First-principles data

Compound & Symmetry & Case & experimental value & Functional & Remark & Mean atomic volume [A^3/atom] \\
\hline
Sn2Te6Ti & R-3 & - & - & rVV10 & doubtful: it relaxed to a cell whose proportions differ from the given one's by over 8% & 31.7 \\
Fe2GaB2 & P2/m & - & - & SevenNet-l3i5 (machine-learned potential) & - & 9.7 \\
InSb-I & - & - & volume 33.98 Å³/atom (diffraction) & DFT-PBEsol & - & 34.7 \\
Zn4Te3Se & Amm2 & - & - & BEEF-vdW & - & 30.2 \\
RbCl2 & I4/mmm & - & - & DFT-r2SCAN & - & 35.3 \\
Ag3Cl4Cs2I2Li & P1 & - & - & DFT-r2SCAN & - & 33.1 \\
ZrSnSi2CGe3 & Cm & - & - & DFT-PBEsol & - & 19.7 \\
CsLiTe & P-6m2 & - & - & PET-OMAD-S (machine-learned potential) & - & 36.1 \\
ZnLaAg2 & R-3m & - & - & SCAN+rVV10 & - & 22.1 \\
BaGa2SiSe6 & P1 & - & - & DFT (LDA) & - & 24.9 \\
Fe4Nb & I4/mmm & - & - & HISS & doubtful: it relaxed to a cell whose proportions differ from the given one's by over 8% & 14.3 \\
ordered In0.5Al0.25Ga0.25As0.5Sb0.5 & Pm & - & - & DFT-PBEsol & - & 28.4 \\
ordered Ga0.5Al0.5N & R-3m & at 3 GPa & - & DFT-PBEsol & - & 8.7 \\
CdPb5S2Se4 & P1 & - & - & DFT-r2SCAN & doubtful: two programs disagree under PBEsol & 27.8 \\
ErCu4Zn & F-43m & - & - & DFT-r2SCAN & - & 14.4 \\
Ca2Hf2O7Sr & I4/mmm & - & - & DFT-PBEsol & - & 13.9 \\
LuSeCl & F-43m & - & - & DFT-PBEsol & - & 23.8 \\
GaAl3N2Sb2 & P-4m2 & - & - & PET-MAD-S 1.6 (machine-learned potential) & - & 18.4 \\
BiCuLa2S5 & Ima2 & - & - & DFT-HSE06 & - & 21.8 \\
In2Al2NSb3 & P3m1 & - & - & DFT-r2SCAN & - & 27.1 \\
ordered V4Mo0.5W0.5Al & I4/mmm & - & - & r2SCAN+SOC & - & 13.9 \\
GaZr3 & Pm-3n & - & - & DFT (LDA) & - & 19.5 \\
ordered Cd0.4Zn0.6S0.4Te0.6 & R3m & - & - & DFT-r2SCAN & - & 27.3 \\
Li5PS & P4/mmm & +1.6% uniaxial strain along [001] & - & DFT-r2SCAN & - & 14.3 \\
cubic Na3Sb & - & +0.75% biaxial strain in the (001) plane & unstrained Na3Sb (P63/mmc): volume 29.48 Å³/atom (diffraction) & DFT (LDA) & - & 24.4 \\
ordered Sn0.4Ge0.6Se0.2Te0.8 & Imm2 & - & - & r2SCAN+rVV10 & - & 28.3 \\
ScInS3 & P21/m & - & - & rev-vdW-DF2 & - & 24.3 \\
MgOSrTe & P63mc & - & - & HISS & - & 24.6 \\
ordered Sr0.5Ca1.5SnO4 & Pm & - & - & vdW-DF3-opt1 & - & 13.4 \\
ordered Sr0.5Ca0.5PtGe3 & Amm2 & - & - & HISS & - & 19.9 \\
SnSi3 & Pmn21 & - & - & DFT (LDA) & - & 22.5 \\
MgPbS4SnZn & P2/m & - & - & SevenNet-l3i5 (machine-learned potential) & - & 21.5 \\